Calculated properties

crystal, symmetry, system, theory, remark, result, experimental value
LaCuTi2O6, P4/mmm, -, r²SCAN+D3(BJ), -, energy of formation -2.94 eV per atom, -
B2Te5, I4/m, -, GGA-PBEsol, -, elastic Debye temperature 225.1 K, -
CsCl-type CoSi, Pm3̄m, -, MACE-MPA-0 (machine-learned potential), -, shear modulus (Hill average) 64.30 GPa; Young's modulus (Hill average) 178.4 GPa; elastic constant C11 297.8 GPa; elastic constant C12 246.4 GPa; elastic constant C44 116.7 GPa; Poisson's ratio (Hill average) 0.387, -
Eu3Pd4Ge2Si2, Immm, -, PBE+U, -, lattice constant a 4.303 Å; lattice constant b 4.438 Å; lattice constant c 24.80 Å, -
Th2AlH4, I4/mcm, -, GGA-PBEsol, -, density of states within about 0.4 eV of the Fermi level 0.300 states/eV per atom; shear modulus (Hill average) 65.56 GPa; Young's modulus (Hill average) 162.8 GPa; elastic constant C11 181.9 GPa; elastic constant C12 68.46 GPa; elastic constant C13 57.80 GPa, -
trigonal Ga₄Al₂P₃As₃, P3m1, -, LDA, doubtful: it includes the strain energy of another functional's geometry, energy of formation -0.40 eV per atom, -
Ba3HfSn2O9, Cmmm, -, MACE-MPA-0 (machine-learned potential), -, shear modulus (Hill average) 86.55 GPa; Young's modulus (Hill average) 215.1 GPa; Poisson's ratio (Hill average) 0.243; longitudinal speed of sound in a polycrystal 5.903 km/s; transverse speed of sound in a polycrystal 3.440 km/s; elastic Debye temperature 463.7 K, -
monoclinic ZrO₂, P2₁/c, -1.5% biaxial strain in the (010) plane, GGA-PBEsol, -, calculated band gap 3.54 eV, unstrained ZrO2 (P21/c): band gap = 5.5 eV
orthorhombic NbRu, Cmmm, -, GGA-PBEsol, -, density of states within about 0.2 eV of the Fermi level 1.203 states/eV per atom; mean Fermi velocity 4.491 10⁵ m/s; energy relative to the CsCl type structure 92.36 meV/atom, -
zinc-blende Si₀.₅Ge₀.₅, -, -, revPBE, -, volume 22.5 Å³ per atom, -
NiAs-type AlP, P63/mmc, "+1% biaxial strain in the (0001) plane, other dimensions held", PET-OMat-S (machine-learned potential), without LO-TO splitting, top optical phonon 390 cm⁻¹, -
trigonal ordered Sn₁.₅Ge₀.₅C, P3m1, -, GGA-PBEsol, -, energy of formation 0.74 eV per atom, -
tetragonal NaLaRu₂O₆, P4/mmm, -, SevenNet-l3i5 (machine-learned potential), -, bulk modulus 169 GPa, -
PbPS3, P21/c, on the lattice of PbPSe3, r²SCANh, -, calculated smallest direct gap 3.495 eV, unstrained PbPS3 (P21/c): band gap = 2.57 eV
monoclinic ordered Ga₀.₅Al₁.₅O₃, Cm, -, SevenNet-l3i5 (machine-learned potential), -, volume 9.9 Å³ per atom, -
FeSb2, Pnnm, -, vdW-DF, -, lowest optical phonon at the zone centre (negative if imaginary) 81.24 cm⁻¹, -
rhombohedral PtCu₄, R3̄m, -, PET-OMat-S (machine-learned potential), without LO-TO splitting, top optical phonon 246 cm⁻¹, -
cubic LaB₆, Pm3̄m, -, PET-MAD-S 1.6 (machine-learned potential), without LO-TO splitting, top optical phonon 1032 cm⁻¹, "highest zone-centre phonon = 1256 cm⁻¹ (single crystal, A1g mode, highest of the Raman-active modes, Raman scattering)"
PbGeCTe, -, "sheet, +2% biaxial strain in its plane", LDA, -, "density of states within about 0.2 eV of the Fermi level 0.224 states/eV per atom; mean in-plane stress, positive in tension 4.723 N/m", -
LaIrGe, I41md, -1.6% uniaxial strain along [001], GGA-PBEsol, -, volume 22.1 Å³ per atom, -
palladinite (PdO), -, -, GGA-PBEsol, -, lowest optical phonon at the zone centre (negative if imaginary) 157.0 cm⁻¹, -
ilmenite-type MnSnO3, R-3, "-2.25% biaxial strain in the (0001) plane, other dimensions held", SevenNet-l3i5 (machine-learned potential), -, "energy relative to the unstrained cell 16.00 meV/atom; mean in-plane stress, positive in tension -9.573 GPa", -
trigonal Ga₂AlSb₃, P3m1, +0.8% biaxial strain in the (0001) plane, GGA-PBE, -, strain normal to the (0001) plane -0.212 %, -
Pb2ZrTiO6, P4mm, -, r²SCANh, -, calculated band gap 3.52 eV, -